Calculated properties

Formula  Space group  Case  Method  Remark  Highest zone-center phonon [cm⁻¹]  experiment
α-scandium  -  -  r2SCAN meta-GGA  without LO-TO splitting  237  highest zone-centre phonon = 230.5 cm⁻¹ (inelastic neutron scattering)
BaCaO2  P4/mmm  using the BaSrO2 cell parameters  DFT (PBE)  without LO-TO splitting  317  -
Pt5PdGe2Si  Pm  -  MACE-MPA-0 (machine-learned potential)  without LO-TO splitting  350  -
CsCl-type MgPd  Pm-3m  -  rVV10  without LO-TO splitting  231  -
TlCu3HfSe4  P-43m  -  DFT (PBEsol)  without LO-TO splitting  282  -
hafnium monosilicide  Cmmm  -  r2SCAN meta-GGA  without LO-TO splitting  318  -
SnSiO4  Cmmm  at 4 GPa  DFT (PBE)  without LO-TO splitting  824  -
B2 AuZn  Pm-3m  +2% biaxial strain in the (001) plane  DFT (PBEsol)  without LO-TO splitting  147  -